We ran PET-OMAD-S (machine-learned potential) on AlB2-type ZrB2 (at 7.5 GPa) and found that its elastic constant C44 is 246.9 GPa, its Poisson's ratio (Hill average) is 0.154, its longitudinal speed of sound in a polycrystal is 9.125 km/s, its transverse speed of sound in a polycrystal is 5.833 km/s and its elastic Debye temperature is 893.2 K. As measured, ZrB2 (P6/mmm) at ambient pressure has a C44 of 247.5 GPa (single crystal, 300 K), a Poisson's ratio of 0.14 (298 K) and a Debye temperature of 585 K.
We ran PET-OMAD-S (machine-learned potential) on TiTa3C4 [#123] and found that its elastic constant C44 is 123.8 GPa, its Poisson's ratio (Hill average) is 0.261, its longitudinal speed of sound in a polycrystal is 6.467 km/s, its transverse speed of sound in a polycrystal is 3.676 km/s and its elastic Debye temperature is 552.0 K.